According to r2SCAN+SOC, orthorhombic InNZr₂ in Cmcm, no. 63 (remark: doubtful: it includes the strain energy of another functional's geometry) has a formation energy of -1.15 eV per atom.
At the PET-OMAD-S (machine-learned potential) level, a neutral native zirconium interstitial (Zrᵢ) in tetragonal GaNSc₂Zr in P4/mmm, no. 123 (30-atom supercell, referenced to the pure elements) shows an energy of formation of 3.98 eV.
According to HSE06+D3, a 2D form of monoclinic S₂Se₂SnZr in C2/m, no. 12 (thickness of 2 layers) has an average nearest-neighbour interatomic distance of 2.601 angstrom, a thickness t measured between outermost atomic centres of 9.452 angstrom and an average spacing between neighboring layers of 6.253 angstrom.
According to OFR2, Lu substituting for Ti in tetragonal SrTiO3 in I4/mcm (1 in 8) (remark: doubtful: it includes the strain energy of another functional's geometry) has a substitutional energy of 2.53 eV.
According to r2SCAN+SOC, Ge3Si11C2 in P1 has an electronic DOS in a window of about ±0.4 eV centered on the Fermi energy of 0.086 states/eV per atom.
At the PET-OMat-S (machine-learned potential) level, the (100) orthorhombic GeMoZr surface in Pnma, no. 62 (10.5-Å-thick slab) shows a surface formation energy of 2.42 J m-2.
At the DFT-PBEsol level, Se substituting for P in CuPS in Pnma (1 in 8) shows an electronic DOS in a window of about ±0.4 eV centered on the Fermi energy of 0.186 states/eV per atom.
According to MACE-MPA-0 (machine-learned potential), hexagonal Au₂InLa in P6₃/mmc, no. 194 has a volume of 24.4 Å³ per atom.
According to DFT-PBEsol, the (110) tetragonal C₂Hf₃N₃Zr₂ surface in I4mm, no. 107 (9.1-Å-thick slab) has a surface formation energy of 1.70 J m-2.
According to PBEsol+DMFT, Ta2WMo8 in C2/m has a max. long-lived d moment (PM state) of 0.070 Bohr magnetons, a largest instantaneous d-shell magnetic moment of 1.744 Bohr magnetons and a quasiparticle mass renormalization of 1.072.
According to DFT (LDA), the (010) monoclinic CdMgSe₄Zn₂ surface in Cm, no. 8 (10.3-Å-thick slab) has a conduction band minimum below the vacuum level of 4.21 eV.
At the DFT-PBEsol level, Ag substituting for Pd (10-fold site) in Pd2GeSi in P4mm (1 in 16) shows a substitutional energy of 1.82 eV.
According to r2SCANh, monoclinic Ag₂AlGaSe₄ in Pc, no. 7 (remark: doubtful: it includes the strain energy of another functional's geometry) has a mixing energy relative to AgAlSe₂ and AgGaSe₂ in the Pna21 structure of 1.182 meV atom⁻¹.
At the DFT-PBEsol level, the (001) surface of NiCu in I41/amd (5.2 Å film) shows a computed band-gap energy of 0.00 eV.
According to DFT-r2SCAN, phosphorus incorporated on the selenium sublattice (PSe) (site 2 of 3) in monoclinic Ba₂GeSe₄ in P2₁/m, no. 11 (1 out of 16) has a length of lattice vector a of 7.099 angstrom, a unit-cell parameter b of 7.162 angstrom, a unit-cell edge length c of 9.204 angstrom, a mean separation between the doped site and its nearest neighbour (NN) of 2.274 angstrom and a relative change in volume per atom of 0.183 %.
According to r2SCAN+SOC, Ca3Sc3ZnS8 in R-3m has an electronic DOS in a window of about ±0.4 eV centered on the Fermi energy of 0.225 states/eV per atom.
At the HSE12s level, the (010) triclinic Al₂AsIn₂Sb₃ surface in P1, no. 1 (8.8-Å-thick slab) shows a conduction band minimum below the vacuum level of 3.85 eV.
At the DFT-r2SCAN level, KTbS2 in R-3m shows a maximum local spin moment of 5.811 Bohr magnetons.
According to DFT-r2SCAN, the (110) tetragonal FeNiZn₂ surface in P4/mmm, no. 123 (3.7-Å-thick slab) has an electronic DOS in a window of about ±0.2 eV centered on the Fermi energy of 0.621 states/eV per atom and a maximum local spin moment of 2.858 Bohr magnetons.
According to r2SCAN+rVV10, the (110) half-Heusler RuSbV surface (6.3-Å-thick slab) has a WF of 4.43 eV.
According to DFT-HSE06, orthorhombic BaO₆PbSnTi in Pmmm, no. 47 has a mean interatomic distance between lead and its 12 nearest neighbouring atoms of 2.841 angstrom.
According to DFT-PBEsol, the (001) tetragonal MnPd₄ surface in I4/m, no. 87 (7.8-Å-thick slab) (remark: not the ground state) has an average nearest-neighbour interatomic distance of 2.685 angstrom, a distance between the top and bottom atomic planes of the slab of 5.803 angstrom and a shortest interatomic distance of 2.670 angstrom.
At the r2SCAN+rVV10 level, silicon incorporated on the germanium sublattice (SiGe) in monoclinic GeLi₂S₄Sn in Cm, no. 8 (1 out of 4) shows a substitutional energy of -1.08 eV.
According to DFT-r2SCAN, orthorhombic AlAuLa in Imm2, no. 44 has an electronic DOS in a window of about ±0.2 eV centered on the Fermi energy of 0.525 states/eV per atom.
At the HISS level, a 2D form of orthorhombic Te₅Ti in Cmcm, no. 63 (thickness of 2 layers) shows a computed band-gap energy of 0.00 eV.
According to MACE-MPA-0 (machine-learned potential), monoclinic AgCoNiSb₄ in C2/m, no. 12 has a θD^el of 215.6 K.
According to SevenNet-l3i5 (machine-learned potential), the (100) tetragonal Mo₅NbTa₂ surface in I4/mmm, no. 139 (9.0-Å-thick slab) has a surface formation energy of 2.36 J m-2.
Experimentally, CdSe (P63mc) has a volume of 28.05 Å³/atom (diffraction). At the PET-MAD-S 1.6 (machine-learned potential) level, tetragonal cadmium selenide (CdSe) in P4₂/mnm, no. 136 shows a volume of 30.3 Å³ per atom.
According to DFT-r2SCAN, oxygen incorporated on the nitrogen sublattice (ON) (site 2 of 4) in rhombohedral AlN₈Sc₇ in R3̄m, no. 166 (doped with 4.17% oxygen) has a length of lattice vector a of 3.144 angstrom, a unit-cell edge length c of 61.58 angstrom, a mean distance between the dopant and its 6 nearest neighbours of 2.262 angstrom and a relative change in volume per atom of -0.066 %.
At the DFT-r2SCAN level, the (010) surface of Mg2ZrIr3 in Cmmm (20.1 Å film) shows a computed band-gap energy of 0.00 eV.
According to WC, the (100) tetragonal Ge₂Ti₃ surface in P4/mbm, no. 127 (10.1-Å-thick slab) (remark: doubtful: it includes the strain energy of another functional's geometry) has a surface formation energy of 2.51 J m-2.
At the r2SCAN0 level, a neutral iodine vacancy (Vac(I)) in trigonal I₆NbV in P3̄1m, no. 162 (calculated in a cell of 24 atoms) shows a net spin magnetization integrated over the cell of 5 Bohr magnetons and a maximum local spin moment of 2.602 Bohr magnetons.